Calculated properties

B6P2AsSb3 (space group P3m1) by DFT-r2SCAN -> lattice constant a 3.502 Å, lattice constant c 17.17 Å
SnSi₅C₃Ge₃ (space group Pmm2, orthorhombic), As_C (site 1 of 3), 1-in-12 replacement by DFT-r2SCAN -> lattice constant a 3.591 Å, lattice constant b 3.611 Å, lattice constant c 15.44 Å, mean distance from the doped site to its 4 nearest neighbours 2.477 Å, change in volume per atom 2.791 %
A15 Cr₃Pt (space group Pm-3n, cubic), Sn_Pt, 25% Sn substitution by DFT-r2SCAN -> lattice constant a 4.672 Å, mean distance from the doped site to its 12 nearest neighbours 2.677 Å, change in volume per atom 2.281 %
In₂AsSb (space group P1, triclinic) by DFT-r2SCAN -> lattice constant a 4.480 Å, lattice constant b 7.752 Å, lattice constant c 7.760 Å
SrAu2SnSe4 (space group I222) by DFT-PBEsol -> lattice constant a 6.799 Å, lattice constant b 7.897 Å, lattice constant c 8.058 Å, density 7.032 g/cm³, mean distance to the nearest neighbour 2.564 Å, mean distance from Se to its 2 nearest neighbours 2.514 Å
Cs2Li3I5 (space group C2/m) by DFT-HSE06 -> lattice constant a 16.84 Å, lattice constant b 4.735 Å, lattice constant c 11.05 Å, β of the conventional cell 115.2 °; vs experimental value: a = 16.668, b = 4.721, c = 10.987 Å (on the paper's own axes)
Na₂HSI (space group P-1, triclinic), Bi_S, 1-in-6 replacement by DFT-HSE06 -> lattice constant a 7.240 Å, lattice constant b 4.586 Å, lattice constant c 8.072 Å, mean distance from the doped site to its nearest neighbour 1.818 Å, change in volume per atom 4.845 %
MnCo₄Ge₆ (space group I-42m, tetragonal), Sn_Ge (4-fold site), 1-in-18 replacement by DFT-r2SCAN -> lattice constant a 6.134 Å, lattice constant c 8.567 Å, mean distance from the doped site to its 4 nearest neighbours 2.429 Å, change in volume per atom 1.667 %
Al7As5Sb2 (space group Imm2), Ge substituting for As (site 2 of 3), 10% Ge by DFT-r2SCAN -> lattice constant a 4.060 Å, lattice constant b 28.98 Å, lattice constant c 5.873 Å, mean distance from the doped site to its 4 nearest neighbours 2.460 Å, change in volume per atom 0.184 %
Zr₂PdSi₂ (space group P4/mbm, tetragonal) by DFT-r2SCAN -> lattice constant a 6.460 Å, lattice constant c 4.058 Å
α-aluminium trifluoride (space group R-3c, rhombohedral), Cl_F, 1-in-24 replacement by DFT-HSE06 -> lattice constant a 5.025 Å, lattice constant c 12.62 Å, mean distance from the doped site to its 2 nearest neighbours 2.182 Å
TbNi₂Si₂ (space group I4/mmm, tetragonal) by DFT-PBEsol -> lattice constant a 3.914 Å, lattice constant c 9.441 Å; vs experimental value: a = 3.958, c = 9.54 Å (diffraction)
Mo₃SnS₇Te (space group P3m1, trigonal), Cr_Mo (site 1 of 3), 1-in-9 replacement by r2SCAN+rVV10 -> lattice constant a 3.326 Å, lattice constant c 25.02 Å, mean distance from the doped site to its 6 nearest neighbours 2.386 Å, change in volume per atom -0.011 %
Hf₅NbN₆ (space group R32, rhombohedral) by DFT-r2SCAN -> lattice constant a 5.400 Å, lattice constant c 16.32 Å
Sr₃Pt₇Au₂ (space group C2/m, monoclinic) by DFT-r2SCAN -> lattice constant a 9.550 Å, lattice constant b 5.514 Å, lattice constant c 9.550 Å
IrRh3 (space group Pmmm) by DFT-r2SCAN -> lattice constant a 2.693 Å, lattice constant b 3.812 Å, lattice constant c 5.388 Å
Sb₄SSeTe₄, free-standing 2D crystal by DFT-PBEsol -> lattice constant a 4.137 Å, lattice constant b 7.161 Å, height between the outermost atoms 7.253 Å
Ru₇CuAl₆ (space group P4/mmm, tetragonal), Cd_Al (site 1 of 3), 8.33% Cd substitution by DFT-r2SCAN -> lattice constant a 2.986 Å, lattice constant c 21.05 Å, mean distance from the doped site to its 8 nearest neighbours 2.685 Å, change in volume per atom 1.678 %
Hf3InN (space group Cmcm) by DFT-r2SCAN -> lattice constant a 3.328 Å, lattice constant b 11.75 Å, lattice constant c 9.048 Å
indium(II) selenide (space group Cmcm, orthorhombic) by r2SCAN+D3(BJ) -> lattice constant a 4.023 Å, lattice constant b 6.964 Å, lattice constant c 16.95 Å, density 5.421 g/cm³, mean distance to the nearest neighbour 2.644 Å, mean distance from In to its 4 nearest neighbours 2.680 Å; vs experimental value: InSe (phase not stated): density 5.55 g/cm³
Ga3PSb2 (space group P3m1) by DFT-PBEsol -> lattice constant a 4.168 Å, lattice constant c 10.23 Å
anticotunnite dilithium oxide, Re_Li (3-fold site), 3.12% Re substitution by DFT-r2SCAN -> lattice constant a 5.080 Å, lattice constant b 3.152 Å, lattice constant c 5.849 Å, mean distance from the doped site to its 3 nearest neighbours 2.302 Å, change in volume per atom 3.130 %
Ga6P2As3Sb (space group Pm), Pb substituting for Ga (next to 1 As and 3 P), 1 in 12 by DFT-r2SCAN -> lattice constant a 7.019 Å, lattice constant b 4.072 Å, lattice constant c 9.966 Å, mean distance from the doped site to its 4 nearest neighbours 2.707 Å, change in volume per atom 4.110 %
Ba₃Hf₂ZrO₉ (space group P-3m1, trigonal), N_O (next to 1 Hf and 1 Zr), 1-in-18 replacement by DFT-r2SCAN -> lattice constant a 5.934 Å, lattice constant c 7.266 Å, mean distance from the doped site to its 2 nearest neighbours 2.177 Å, change in volume per atom 0.746 %